DFT results

With MACE-MPA-0 (machine-learned potential), we obtain for InAuO [Cmme] an average volume per atom of 21.6 Å³ per atom. In the lab, PbSnO3 (Fd-3m) shows a volume of 15.39 Å³/atom (diffraction). Calculations on cubic perovskite lead metastannate with SCAN yield an average volume per atom of 13.4 Å³ per atom. Calculations on ScPb3B3 [R3m] with PET-OMat-S (machine-learned potential) yield an average volume per atom of 23.3 Å³ per atom. Calculations on Sc2CuSnN4 [P-6m2] with PET-OMAD-S (machine-learned potential) yield an average volume per atom of 13.1 Å³ per atom. Calculations on Sc2Ni2In [P4/mbm] with DFT-PBE yield an average volume per atom of 17.2 Å³ per atom. With PBE+U, we obtain for Cd3V2O7 [Cmc2_1] an average volume per atom of 11.9 Å³ per atom. Calculations on bismuth oxytelluride [I4/mmm] with LAK yield an average volume per atom of 21.5 Å³ per atom. With DFT-PBEsol, we obtain for ordered Cd0.5Zn0.5Se0.25S0.25Te0.5 [P3m1] an average volume per atom of 27.2 Å³ per atom. Calculations on antimony oxybromide [Pnma] with PET-OMat-S+D3(BJ) (machine-learned potential) yield an average volume per atom of 21.0 Å³ per atom. Calculations on Si2CGe [P-4m2] (+1% uniaxial strain along [110]) with DFT-PBEsol yield an average volume per atom of 15.0 Å³ per atom. With PBE+D3(BJ), we obtain for ordered Hf0.5Zr0.5Se1.5S1.5 [Pm] an average volume per atom of 21.5 Å³ per atom. Calculations on NaLiNbS2 [P3m1] with PBE+D3(BJ) yield an average volume per atom of 18.5 Å³ per atom. Calculations on PbBi2SnO6 [P4/mmm] (at 1.5 GPa) with DFT-PBEsol yield an average volume per atom of 15.8 Å³ per atom. Calculations on Sr2ZrRuO6 [P4/mmm] (started as P4/mmm) with MACE-MPA-0 (machine-learned potential) yield an average volume per atom of 13.8 Å³ per atom. With PBE+D3(BJ), we obtain for PbSiP2 [P3m1] an average volume per atom of 25.4 Å³ per atom. Measurements on unstrained AgCl (Fm-3m) find a volume of 21.33 Å³/atom (diffraction). With DFT-PBEsol, we obtain for rock-salt AgCl [Fm-3m] (+0.75% uniaxial strain along [110]) an average volume per atom of 20.2 Å³ per atom. Experiment gives BiNbO4 (P-1) a volume of 13.55 Å³/atom (diffraction). Calculations on bismuth niobate [Cmmm] with MACE-MPA-0 (machine-learned potential) yield an average volume per atom of 14.7 Å³ per atom. With DFT-PBEsol, we obtain for TiSiC2 [P63mc] an average volume per atom of 11.6 Å³ per atom. Experimentally, unstrained Cs2AgSbCl6 (Fm-3m) has a volume of 30.32 Å³/atom (213 K, diffraction). With DFT-r2SCAN, we obtain for cesium silver antimony chloride double perovskite (-1% biaxial strain in the (110) plane) an average volume per atom of 30.3 Å³ per atom. With DFT-PBEsol, we obtain for TaW7N8 [Fmm2] an average volume per atom of 10.2 Å³ per atom. With DFT-PBEsol, we obtain for V6O7F5 [Amm2] (Amm2 order with 43% unlike pairs) an average volume per atom of 10.5 Å³ per atom. In the lab, unstrained W (Im-3m) shows a volume of 15.85 Å³/atom (298 K, diffraction). Calculations on tungsten (+2% biaxial strain in the (001) plane) with PET-OMat-S (machine-learned potential) yield an average volume per atom of 16.6 Å³ per atom. As measured, InVO4 (Cmcm) has a volume of 13.53 Å³/atom (diffraction). With MACE-MPA-0 (machine-learned potential), we obtain for indium vanadate [Cmmm] an average volume per atom of 11.7 Å³ per atom. Calculations on Nb4VC5 [R-3m] with MACE-MPA-0 (machine-learned potential) yield an average volume per atom of 11.0 Å³ per atom. With DFT-PBEsol, we obtain for ordered ZnIn0.5Al1.5O4 [Cm] an average volume per atom of 10.5 Å³ per atom. Calculations on ordered Sn0.1Si0.4Ge0.5 [R3m] (-3% biaxial strain in the (0001) plane) with DFT-PBE yield an average volume per atom of 22.3 Å³ per atom. With DFT-PBE, we obtain for CsRbF2 [P4/mmm] an average volume per atom of 26.8 Å³ per atom. Experimentally, KCuO (I-4m2) at ambient pressure has a volume of 19.82 Å³/atom (diffraction). Calculations on KCuO [C2/c] (at 2.5 GPa) with DFT-r2SCAN yield an average volume per atom of 18.2 Å³ per atom. With DFT-PBEsol, we obtain for CoNiGe4 [R-3m] an average volume per atom of 14.8 Å³ per atom. With DFT-PBEsol, we obtain for MnCo6Pt [P4/mmm] (-2% uniaxial strain along [110]) (remark: doubtful) an average volume per atom of 10.9 Å³ per atom. Calculations on ordered Sn0.5Ge0.5O2 [Cmmm] (+1% biaxial strain in the (001) plane) with SevenNet-l3i5 (machine-learned potential) yield an average volume per atom of 11.3 Å³ per atom. As measured, FeSb2 (Pnnm) has a volume of 20.32 Å³/atom (diffraction). With rVV10, we obtain for iron diantimonide [I4/mcm] (remark: not the ground state; doubtful) an average volume per atom of 21.0 Å³ per atom.